Computed values

compound  space group  method  average volume per atom [Å³/atom]  observed
titanium borate  C2/c  PBE  9  TiBO3 (R-3c): volume = 9.42 Å³/atom (diffraction)